{"formula": "ZrSiO4", "sg": "#65", "xc": "SevenNet-l3i5+D3(BJ) (machine-learned potential)", "formation energy from the elements [eV atom⁻¹]": -2.9, "experimental value": "ZrSiO4 (zircon, I41/amd): formation enthalpy = -2033.4 kJ/mol (298 K)"}
{"formula": "R8 Si", "sg": "#148", "xc": "SCC-DFTB (tight binding)", "atomic volume [Å3/atom]": 18, "experimental value": "Si (Fd-3m): volume = 20.02 Å³/atom (300 K, diffraction)"}
{"formula": "W2S3Se", "sg": "P3m1", "case": "-1.2% biaxial strain in the (0001) plane", "xc": "PBE+D3(BJ)", "remark": "without LO-TO splitting", "highest-frequency Γ mode without LO–TO splitting [cm-1]": 436}
{"formula": "wurtzite InP", "sg": "#186", "case": "+1% uniaxial strain parallel to [0001]", "xc": "r2SCAN", "mean lateral strain ε_lat [%]": -0.213}
{"formula": "3C-SiC", "case": "under biaxial strain of -1% in the (111) plane", "xc": "GFN1-xTB (tight binding)", "E_strained − E_unstrained [meV atom⁻¹]": 3.520, "avg. in-plane stress (+ = tension) [GPa]": -5.091}
{"formula": "BiVSe4", "sg": "Cm", "xc": "LDA", "net spin moment [μB/atom]": 0.0}
{"formula": "GeBi2SeTe3", "sg": "#44", "xc": "PET-OMat-S (machine-learned potential)", "lowest optical phonon frequency at Γ (imaginary shown as negative) [cm-1]": -67.55}
{"formula": "Cd4Be2S3Se3", "sg": "#156", "xc": "rSCAN", "calculated band gap [eV]": 1.5}
{"formula": "PdAuSn6Bi2", "sg": "#3", "xc": "rev-vdW-DF2", "calculated band gap [eV]": 0.0}
{"formula": "Ag4ClI3", "sg": "#156", "case": "-1% uniaxial strain parallel to [11-20]", "xc": "PET-MAD-S 1.6+D3(BJ) (machine-learned potential)", "atomic volume [Å3/atom]": 30}
{"formula": "MgZnO2", "sg": "#156", "xc": "MACE-MPA-0 (machine-learned potential)", "remark": "without LO-TO splitting", "highest-frequency Γ mode without LO–TO splitting [cm-1]": 507}
{"formula": "B2 PdLi", "xc": "PBEsol", "remark": "without LO-TO splitting", "highest-frequency Γ mode without LO–TO splitting [cm-1]": 397}
{"formula": "Pd4VSi", "sg": "#59", "xc": "PBE", "remark": "not the ground state", "calculated density [g/cc]": 9.509, "mean nearest-neighbour distance [Å]": 2.521, "cell length a [Å]": 4.306, "b-axis length [Å]": 5.482, "cell parameter along the c axis [Å]": 7.468, "average of the 11 shortest interatomic distances from the V site [Å]": 2.727}
{"formula": "SiGe", "sg": "Ama2", "xc": "PBE", "remark": "without LO-TO splitting", "highest-frequency Γ mode without LO–TO splitting [cm-1]": 456, "experimental value": "Si0.5Ge0.5 (diamond-type random alloy, Fd-3m): highest zone-centre phonon = 490 cm⁻¹ (film, 300 K, Raman scattering)"}
{"formula": "ZnTe", "sg": "#186", "case": "ε_biax = +2% in the (0001) plane, all other strains zero", "xc": "PBEsol", "E_strained − E_unstrained [meV atom⁻¹]": 8.208, "avg. in-plane stress (+ = tension) [GPa]": 2.297}
{"formula": "Ga2Al4As3Sb3", "sg": "#8", "case": "under biaxial strain of +1.5% in the (100) plane", "xc": "PBEsol", "cell length a [Å]": 17.89, "b-axis length [Å]": 4.249, "cell parameter along the c axis [Å]": 8.511, "calculated density [g/cc]": 4.425, "mean nearest-neighbour distance [Å]": 2.518, "shortest Sb–neighbor distance in the first coordination shell [Å]": 2.617}
{"formula": "HgAu2SiS4", "case": "sheet", "xc": "HSE06@PBE", "calculated min. direct gap [eV]": 1.944}
{"formula": "TaNbP4", "sg": "#8", "case": "+2.4% uniaxial strain parallel to [100]", "xc": "PBEsol", "E_strained − E_unstrained [meV atom⁻¹]": 9.384, "uniaxial tensile stress (negative in compression) [GPa]": 8.056}
{"formula": "GeY2S4", "sg": "#119", "xc": "LDA", "remark": "doubtful: it includes the strain energy of another functional's geometry", "formation energy from the elements [eV atom⁻¹]": -1.6}
{"formula": "In4GaAl2P7", "sg": "#160", "xc": "SevenNet-0+D3(BJ) (machine-learned potential)", "atomic volume [Å3/atom]": 23}
{"formula": "HfZrO4", "sg": "#7", "xc": "PBEsol", "static dielectric constant κ": 23, "experimental value": "Hf0.5Zr0.5O2 (alloy, Pca21): static permittivity = 36 (10 nm film, 1 kHz, zero bias, oxygen-rich (10 s ozone dose), ferroelectric, small-signal capacitance)"}
{"formula": "LiBS2", "sg": "P3m1", "xc": "SevenNet-l3i5 (machine-learned potential)", "atomic volume [Å3/atom]": 15}
{"formula": "ZrAgTeSe", "sg": "R3m", "case": "at 8 GPa", "xc": "PBEsol", "relative volume variation [%]": -8.706}
{"formula": "Pb2ZrTiO6", "sg": "Amm2", "xc": "r2SCAN", "electron band mass [mₑ]": 0.94}